| crystal | space group | system | functional | remark | result | measured |
|---|---|---|---|---|---|---|
| Y2FeAl4Ge2 | I4/mmm, no. 139 | neutral Ge_Al center, supercell size: 36 atoms | DFT (r2SCAN) | - | near-Fermi-level density of states (DOS, window half-width ≈ 0.4 eV) 0.332 states/eV per atom | - |
| In4GaN5 | I-4 | Si substituting for N (next to 4 In), 1 in 15 | r²SCAN+D4 | - | substitution energy 3.78 eV | - |
| ordered Zr0.5Ti0.5N (010) | C2/m, no. 12 | 6.2 Å thick film | DFT-PBEsol | - | E_vac − E_F 3.13 eV | - |
| Hf3Co2Ga4 | P-6, no. 174 | - | DFT (LDA) | - | near-Fermi-level density of states (DOS, window half-width ≈ 0.4 eV) 0.492 states/eV per atom | - |
| La5Ag2In | I4/mcm, no. 140 | neutral Ag_La center (14-fold site), supercell size: 32 atoms | r²SCAN+D4 | - | near-Fermi-level density of states (DOS, window half-width ≈ 0.4 eV) 1.140 states/eV per atom | - |
| SrRuIrGa2 | I-4m2 | (100) surface, 6.4 Å film | HSE03 | - | E_vac − E_F 3.92 eV | - |
| orthorhombic KNbO₃ | - | Rb incorporated on the K sublattice, 1 in 6 | DFT (r2SCAN) | - | substitution energy 0.41 eV | - |
| post-perovskite CaIrO3 | - | - | DFT-PBEsol | - | ΔH_f -1.79 eV/atom | - |
| BaO (10-10) | P6_3/mmc, no. 194 | 11.7 Å thick film | vdW-DF2 | - | ionization energy 3.28 eV | BaO (Fm-3m): ionisation energy 5 eV (photoemission threshold) |
| TiNb | I4/mmm, no. 139 | neutral V_Nb center (site 2 of 2), supercell size: 32 atoms | DFT-PBEsol | - | near-Fermi-level density of states (DOS, window half-width ≈ 0.4 eV) 1.546 states/eV per atom | - |
| KAsF6 (010) | C2/m, no. 12 | 11.5 Å thick film | PET-MAD-S 1.6 (machine-learned potential) | - | E_surf 0.11 J/m² | - |
| Ni2ZrGe2 (100) | I4/mmm, no. 139 | 3.8 Å thick film | hybrid DFT (HSE06) | - | E_vac − E_F 4.39 eV | - |
| ZnSnBi2 (110) | I-42d, no. 122 | 6.9 Å thick film | DFT (r2SCAN) | - | E_surf 0.41 J/m² | - |
| VNi2Zn | P4/mmm | (110) surface, 9.0 Å film | HISS | - | theoretical band-gap energy 0.00 eV | - |
| Co3PtPd2 | C2/m, no. 12 | - | DFT-PBEsol | - | theoretical band-gap energy 0.00 eV | - |
| MoPt4 (110) | I4/mmm, no. 139 | 3.9 Å thick film | DFT (r2SCAN) | - | E_vac − E_F 5.34 eV | - |
| NaGeP | P6_3mc, no. 186 | - | DFT (LDA) | - | reciprocal of the direction-averaged inverse hole effective mass 0.407 m₀ | - |
| Sn3CuO4 | - | As_O center (next to 1 Cu) in a sheet, 6.25% As doping | DFT (r2SCAN) | - | separation of the outermost nuclei along the surface normal 2.655 Å; average distance from the dopant site to its nearest neighbor 2.284 Å; change in the in-plane area per atom 2.255 % | - |
| Nb4ZnSnC2 | P-6m2, no. 187 | neutral Zn_Sn center, 32-atom supercell, elemental reference states | hybrid DFT (HSE06) | doubtful: it includes the strain energy of another functional's geometry | ΔE_f -0.41 eV | - |
| Hf3Se4 (010) | C2/m, no. 12 | 8.9 Å thick film | SCAN+rVV10 | - | near-Fermi-level density of states (DOS, window half-width ≈ 0.2 eV) 0.528 states/eV per atom | - |
| LaPdNi3B | P6/mmm, no. 191 | Co_Ni center, sublattice concentration 1/18 | DFT (r2SCAN) | - | near-Fermi-level density of states (DOS, window half-width ≈ 0.4 eV) 0.428 states/eV per atom | - |
| BaCaZnBi2 (100) | Cmc2_1, no. 36 | 9.5 Å thick film | DFT-PBEsol | - | theoretical minimum direct energy gap 0.447 eV | - |
| ordered ZnS0.4Se0.6 | Cm, no. 8 | P_Se center (site 2 of 3), sublattice concentration 1/9 | hybrid DFT (HSE06) | - | theoretical maximum gap around the Fermi energy 2.361 eV; theoretical HOMO-LUMO energy gap ΔE_HL 0.000 eV | ZnS0.4Se0.6 (alloy, F-43m): band gap 2.83 eV (film, optical transmittance) |
| Ga5Al3As4Sb4 | Cm | Sn substituting for Sb (site 1 of 4), 1 in 8 | MS0 | doubtful: the moment doesn't fit the electron count, so bands are partly filled on this k-mesh | net spin magnetisation per cell 0.556 μ_B; maximum local spin moment 0.107 μ_B | - |